Computed values

Crystal	Space group	System	Method	Remark	Result	measured
Li4Mg	R-3m	-	r²SCAN	-	formation energy 0.0 eV/atom	-
AsGaY2 (111)	Cmcm, #63	-	r²SCAN+rVV10	-	surface energy 1.1 J/m2	-
BaTa2O6	P-31m	(10-11) surface	r²SCAN	-	ionization energy 7.3 eV	-
Ca2Pt7ZnP3	I-4m2	(114) surface	r²SCAN	-	work function 4.5 eV	-
Se3Ti	P21/m, #11	-	r²SCAN+D4	-	exfoliation energy 18.18 meV/Å²	-
Pt2Ru3Ta3	Pmmm, #47	-	r²SCAN	-	shear modulus 124 GPa; Young's modulus 324 GPa	-
NiOsSb6	C2/m	-	r²SCAN+rVV10	-	shear modulus 61 GPa; Young's modulus 152 GPa	-
InS4Ta2	Imm2, #44	-	r²SCAN+rVV10	-	calculated band gap 0.0 eV	-
ilmenite-type MgO3Ti	-	-	r²SCAN	-	density 3.91 g/cm³; energy above competing phases -20 meV/atom; cohesive energy 6.22 eV/atom	density = 4 g/cm³
AgB3O5 (211)	Pna21, #33	-	r²SCAN	may be polar	surface energy 0.9 J/m2	-
ilmenite-type AsLiO3	R-3, #148	-	DD-RSH-CAM with spin-orbit coupling	-	calculated band gap 7.4 eV	-
In2Ti2O7	Fd-3m	-	r²SCAN	-	formation energy -2.5 eV/atom	-
CoFe6Si (312)	P4/mmm, #123	-	r²SCAN	-	surface energy 2.6 J/m2	-
AgSe3Sn2	C2/m, #12	-	r²SCAN+rVV10	-	bulk modulus 65 GPa	-
Sr7Co6O19	P2/c	-	HSE06	-	calculated least direct gap 2.31 eV	-
ScOsB2	Pnma	(201) surface	r²SCAN	-	work function 4.0 eV	-
Pd12Cu6Sb	R-3	-	r²SCAN	-	formation energy -0.1 eV/atom	-
Fe5Ir	Cmmm	-	r²SCAN	-	largest atomic moment 2.92 μB; magnetisation 2.30 T; size of the spin polarisation at Fermi level 44 %; lead of parallel spins over the best other order 153 meV per magnetic atom	-
Ba2O5Se	P21/c, #14	-	PBEsol	-	shear modulus 20 GPa; Young's modulus 52 GPa	-
CuPtTe4	P2/m	(100) surface	RPBE	relaxed again to a volume 10% larger than its try's	adsorption energy of O by RPBE 1.434 eV; adsorption energy of OOH by RPBE 4.22 eV; adsorption energy of O less that of OOH by RPBE -2.78 eV	-
AlGa3P4	P-43m, #215	-	r²SCAN+rVV10	-	net magnetic moment 0.0 μB/atom	-
Ge3La2Rh4Sr (001)	P-4m2, #115	-	r²SCAN	-	surface energy 0.4 J/m2	-
SnGeSi2	I-42d	-	r²SCAN	-	shear modulus 51 GPa; Young's modulus 125 GPa	-
Ca3Cu4Ge4	Immm, #71	-	r²SCAN+rVV10	-	density 5.34 g/cm³; energy above competing phases 11 meV/atom; cohesive energy 4.05 eV/atom; states at Fermi level 0.37 per eV per atom	-
AsBiIn2S6	Cm, #8	-	r²SCAN	-	electronic permittivity by r2SCAN 8.89	-
NaY(SO4)2	C2/m	(10-1) surface, atoms: as cut	r²SCAN+rVV10	-	semilocal ionisation energy 7.95 eV; semilocal electron affinity 2.19 eV	-
Y3BiS6	P21/m	-	an optimally tuned hybrid (PBE-based, with a spin-orbit correction)	-	calculated excess of the least direct gap over the band gap, by the optimally tuned hybrid 0.05 eV	-
Pd3PrS4 (211)	Pm-3n, #223	-	RPBE	-	work function 4.9 eV	-
PbSb2Te4	R-3m	-	r²SCAN+rVV10	-	volume 33 Å³/atom	-
Ag3PS4	Pmn21, #31	-	r²SCAN	-	volume 21 Å³/atom	volume = 21.32 Å³/atom (diffraction)
La2Pd4Al3	Cmce	(150) surface	PBEsol	-	work function 3.4 eV	-
O7Tl4V2	P-3m1, #164	-	r²SCAN	-	density 7.21 g/cm³; energy above competing phases -18 meV/atom; cohesive energy 4.76 eV/atom	O7Tl4V2 (phase not stated): density = 8.21 g/cm³ (292 K)